Computed values

[LDA] CdZnSeTe (space group R3m, no. 160), biaxial ε_∥ = -2.4%, (10-10) plane: lowest optical phonon at the zone centre (negative if imaginary) = 27.70 cm⁻¹
[PBE+D3(BJ)] Ga3AlN2As2 (space group P3m1, no. 156): density of states within about 0.2 eV of the Fermi level = 0.129 states/eV per atom
[LDA] HfNbN2 (space group P-6m2, no. 187) (remark: doubtful: it includes the strain energy of another functional's geometry): formation energy = -1.8 eV per atom
[PW91] ordered W0.75Mo0.25 (space group Cmmm, no. 65): density of states within about 0.2 eV of the Fermi level = 0.507 states/eV per atom, mean Fermi velocity = 7.374 10⁵ m/s
[mBJ] cesium silver indium chloride double perovskite, -2% strain applied along the [111] axis: electron effective mass = 0.39 electron masses
[PBE] Hf3Zr3Ge2O16 (space group C2): mean distance from the Ge site to its 4 nearest neighbours = 1.807 Å
[HSE06@PBE] Li2TaNbO6 (space group C2, no. 5), +3.6% strain applied along the [010] axis: computed band gap = 5.7 eV
[r2SCAN+rVV10] InAlP2 (space group P-4m2), +1% uniaxial strain along [001]: computed band gap = 1.8 eV; vs lab value: Al0.5In0.5P (alloy, F-43m): smallest direct gap 2.69 eV (film, 5 K)
[PBEsol] titanium dioxide (TiO2) (space group P3221, no. 154) (remark: without LO-TO splitting): highest zone-center phonon = 975 cm⁻¹; vs lab value: TiO2 (rutile, P42/mnm): highest zone-centre phonon 826 cm⁻¹ (Raman)
[MACE-MPA-0 (machine-learned potential)] InSbO4 (space group P3121): volume = 19 Å³ per atom
[PBE+U] Ag2FeAs2O7 (space group Imma): magnetic moment = 0.0 μB per atom
[PBE] BaSrZrTiO6 (space group Pmmm, no. 47) (remark: doubtful: it includes the strain energy of another functional's geometry): formation energy = -3.2 eV per atom
[PBE] Bi (space group P4/nmm), at 4.5 GPa: volume = 32 Å³ per atom; vs lab value: Bi (R-3m) at ambient pressure: volume 35.39 Å³/atom (diffraction)
[optB86b-vdW] ordered HgS0.4Se0.6 (space group I-4m2, no. 119): formation energy = -0.1 eV per atom
[LDA] Au3Cu (space group Pm-3m, no. 221): mean Fermi velocity = 8.191 10⁵ m/s
[WC] SnWO3, nanosheet: work function = 3.7 eV